Calculated properties

Compound & Symmetry & System & Method & Remark & Result & experimental value \\
\hline
AgAlTe$_2$ & No. 122 & - & DFT-r2SCAN & - & bulk modulus 47 GPa & - \\
MoWSi4 & Cmmm & - & PET-OMat-S (machine-learned potential) & - & bulk modulus 209 GPa & - \\
LuAlB4 & Cmmm & - & DFT-r2SCAN & - & formation energy from the elements -0.54 eV per atom & - \\
Zn2PBr & R3m & - & PET-OMAD-S+D3(BJ) (machine-learned potential) & - & bulk modulus 44 GPa & - \\
EuPd$_2$Si$_2$ (1 0 0) surface & No. 139 & 4.2 Å thin film & DFT-PBE & doubtful: it includes the strain energy of another functional's geometry & surface energy γ 1.18 J/m² & - \\
Mg$_2$ZnO$_3$ & No. 164 & substitutional Bi impurity at the Mg site (Bi$_{Mg}$), 1 of 8 replaced & DFT (LDA) & - & theoretical largest spacing between adjacent energy levels near the Fermi level 1.638 eV; theoretical gap between the highest occupied and lowest unoccupied levels 0.000 eV & - \\
WSSe & P-3m1 & sheet, 1 layer & DFT-r2SCAN & doubtful & valence band maximum below the vacuum level 6.01 eV & - \\
ordered Sr$_{0.5}$Ca$_{0.5}$F$_2$ & No. 123 & substitutional Bi impurity at the Ca site (Bi$_{Ca}$), 1 of 4 replaced & DFT-PBE & - & theoretical largest spacing between adjacent energy levels near the Fermi level 4.347 eV; theoretical gap between the highest occupied and lowest unoccupied levels 0.803 eV & - \\
Hg & Im-3m & (001) surface, 7.6 Å film & DFT-PBE & - & theoretical energy gap 1.39 eV & bulk Hg (solid): band gap = 0 eV (a metal, no gap) \\
BiSbSeTe$_2$ & No. 8 & substitutional Br impurity at the Te site (Br$_{Te}$) (site 1 of 4), 1 of 12 replaced & PBE+D3(BJ) & - & energy of substitution -0.26 eV & - \\
Ta2NbMoCo12 & Imm2 & - & MACE-MPA-0 (machine-learned potential) & - & volume 12.1 A^3/atom & - \\
M'-YTaO$_4$ (0 1 0) surface & - & 10.8 Å thin film & DFT-PBEsol & - & theoretical E$_g$ (direct) 4.220 eV & bulk YTaO4 (C2/c): optical gap = 5.0 eV (single crystal, absorption edge from Tauc plots of polarized transmittance) \\
ordered Ba$_{0.75}$Sr$_{0.25}$Cl$_2$ & No. 221 & - & DFT-PBEsol & - & theoretical energy gap 5.03 eV & - \\
L12 Fe$_3$Ni (1 1 1) surface & - & 6.2 Å thin film & DFT-PBE & - & density of states N(E) averaged over approximately E$_F$ ± 0.2 eV 1.300 states/eV per atom; spin polarization near E$_F$ -65.30 %; maximum atom-resolved spin moment 2.724 μB & - \\
Si2GeC & P-4m2 & - & DFT (LDA) & - & density of states N(E) averaged over approximately E$_F$ ± 0.4 eV 0.189 states/eV per atom & - \\
corundum-type In$_2$O$_3$ (0001) surface & No. 167 & 4.8 Å thin film & DFT-PBEsol & - & mean nearest-neighbour distance 2.024 Å; slab thickness d between the centres of the outermost atoms 3.116 Å; minimum interatomic distance 1.991 Å & - \\
LaMn$_2$Si$_2$ (1 0 1) surface & No. 139 & 11.1 Å thin film & DFT-PBEsol & - & work function 4.63 eV & - \\
Ca$_3$Cu$_2$O$_4$Cl$_2$ & No. 139 & - & SevenNet-l3i5 (machine-learned potential) & - & volume 14.9 A^3/atom & - \\
In$_4$Al$_3$GaSe$_4$Te$_4$ & - & two-dimensional crystal & DFT-PBE & - & mean nearest-neighbour distance 2.642 Å; thickness t measured between outermost atomic centres 5.249 Å; unit-cell parameter a 8.141 Å; average distance d$_{avg}$ from Ga to the 4 nearest atoms 2.641 Å; average distance d$_{avg}$ from Al to the 4 nearest atoms 2.580 Å & - \\
MgZnO2 & P4/mmm & (110) surface, 6.4 Å film & PBE+D3 & doubtful: it includes the strain energy of another functional's geometry & surface energy γ 1.26 J/m² & - \\
Ba$_2$HfZrO$_6$ & No. 123 & neutral O vacancy (V$_{O}$) (next to 1 Hf and 1 Zr), cell size N$_{atoms}$ = 30 & HSE06@PBE & - & theoretical largest spacing between adjacent energy levels near the Fermi level 3.675 eV; theoretical gap between the highest occupied and lowest unoccupied levels 1.250 eV & - \\
CuTe & - & substitutional Sb impurity at the Te site (Sb$_{Te}$) in a sheet, 1 of 16 replaced & DFT-r2SCAN & - & density of states N(E) averaged over approximately E$_F$ ± 0.4 eV 0.338 states/eV per atom & - \\
Ba$_2$CaPbO & No. 123 & - & DFT-PBEsol & - & theoretical energy gap 0.00 eV & - \\
rocksalt AgCl & No. 225 & substitutional Se impurity at the Cl site (Se$_{Cl}$), 1 of 16 replaced & PET-MAD-S 1.6+D3(BJ) (machine-learned potential) & doubtful & energy of substitution 1.06 eV & - \\
HfMoN$_2$ (1 0 0) surface & No. 58 & 5.0 Å thin film & DFT (LDA) & - & density of states N(E) averaged over approximately E$_F$ ± 0.2 eV 0.787 states/eV per atom & - \\
In$_2$AlAs$_3$ (1 0 0) surface & No. 119 & 8.4 Å thin film & DFT (LDA) & - & EA 4.25 eV & - \\
MnSnAs$_2$O$_8$ & No. 12 & - & DFT-PBE & - & formation energy from the elements -1.34 eV per atom & - \\
Fe$_4$Co$_3$Ni & No. 139 & - & DFT-r2SCAN & - & density of states N(E) averaged over approximately E$_F$ ± 0.4 eV 0.667 states/eV per atom; spin polarization near E$_F$ -59.97 %; maximum atom-resolved spin moment 3.103 μB & - \\
ZrO$_2$ & No. 29 & - & DFT-PBEsol & - & unit-cell parameter a 5.258 Å; unit-cell parameter b 5.054 Å; unit cell dimension c 5.073 Å & a = 5.26, b = 5.068, c = 5.077 Å (diffraction, on the paper's own axes) \\
GaAlP2 & Pmc21 & (010) surface, 6.7 Å film & DFT-PBE & - & valence band maximum below the vacuum level 5.58 eV & - \\
ordered Na$_{0.25}$Li$_{0.75}$Cl & No. 221 & - & PET-OMat-S (machine-learned potential) & - & Γ-point frequency of the computational cell's topmost phonon branch 265.4 cm^-1; mixing energy relative to NaCl and LiCl in the Fm$\bar{3}$m structure 32.20 meV atom⁻¹ & - \\
ordered In$_{0.5}$Ga$_{0.5}$Se & No. 164 & - & HSE03 & - & theoretical energy gap 1.15 eV & - \\